{"compound": "PdPtAuCu2", "space_group": "Cm", "method": "EAM (force field)", "arithmetic mean of the Voigt and Reuss shear moduli [GPa]": 47.25, "Hill-averaged Young's modulus [GPa]": 129.9, "highest Γ-point phonon frequency of the simulation cell [cm^-1]": 201.6, "Pd2AuCu2–Pt2AuCu2 mixing energy (C2/m endmembers as reference) [meV atom⁻¹]": 20.91, "Hill-averaged Poisson ratio": 0.375, "isotropic aggregate VP [km s⁻¹]": 3.960}
{"compound": "CaMg6Sc", "space_group": "P-6m2", "system": "at the lattice parameters of CaMg6Y", "method": "WC", "electronic DOS in a window of about ±0.2 eV centered on the Fermi energy [states/eV per atom]": 0.820}
{"compound": "Sr2CaPbTe4", "space_group": "P2/m", "method": "LDA", "remark": "without LO-TO splitting", "highest optical phonon frequency at Γ [cm^-1]": 183}
{"compound": "ordered Mg0.6Zn0.4Se0.4Te0.6", "space_group": "R3m", "system": "under biaxial strain of +2% in the (10-10) plane", "method": "GGA-PBEsol", "calculated lowest direct band-gap energy E_dir [eV]": 0.707}
{"compound": "TaNbRh4Al6", "space_group": "I4/mmm", "method": "optPBE-vdW", "volume per atom [Å³ per atom]": 14.7}
{"compound": "NbAu2", "space_group": "I4/mmm", "method": "GGA-PBEsol", "remark": "without LO-TO splitting", "highest optical phonon frequency at Γ [cm^-1]": 198}
{"compound": "HfO2", "space_group": "Pa-3", "system": "on the lattice of RuO2", "method": "r²SCAN", "calculated lowest direct band-gap energy E_dir [eV]": 5.238, "experimental value": "unstrained HfO2 (monoclinic, P21/c): smallest direct gap = 5.61 eV (powder, 300 K, diffuse reflectance)"}
{"compound": "Ag3NbS2TeSe", "space_group": "Cm", "system": "+1% biaxial strain in the (001) plane", "method": "GGA-PBEsol", "remark": "without LO-TO splitting", "highest optical phonon frequency at Γ [cm^-1]": 388}
{"compound": "CaCd2Zn2S5", "space_group": "R3m", "method": "HSE", "remark": "without LO-TO splitting", "highest optical phonon frequency at Γ [cm^-1]": 362}
{"compound": "Ti2CN", "space_group": "P3m1", "method": "PBEsol+DMFT", "calculated band-gap energy [eV]": 0.00}
{"compound": "K4LiI5", "space_group": "R-3m", "method": "r²SCAN", "calculated lowest direct band-gap energy E_dir [eV]": 4.492}
{"compound": "Pb4SnSe2Te3", "space_group": "R3m", "method": "LDA", "remark": "doubtful: the gap is so narrow that the bands may be inverted", "orientationally averaged effective hole mass (harmonic average) [m_e]": 0.104}
{"compound": "Ta2V3Mo", "space_group": "R-3m", "method": "OFR2", "E_f [eV atom⁻¹]": -0.16}
{"compound": "Zr3Ir2NiZnAl2", "space_group": "Amm2", "method": "HSE", "volume per atom [Å³ per atom]": 16.6}
{"compound": "ordered Cd0.4Zn0.6O", "space_group": "Cm", "method": "LDA", "remark": "doubtful: it includes the strain energy of another functional's geometry", "E_f [eV atom⁻¹]": -1.49}
{"compound": "TiSiC2", "space_group": "P3m1", "system": "pressure: 3 GPa", "method": "N12", "volume per atom [Å³ per atom]": 11.0}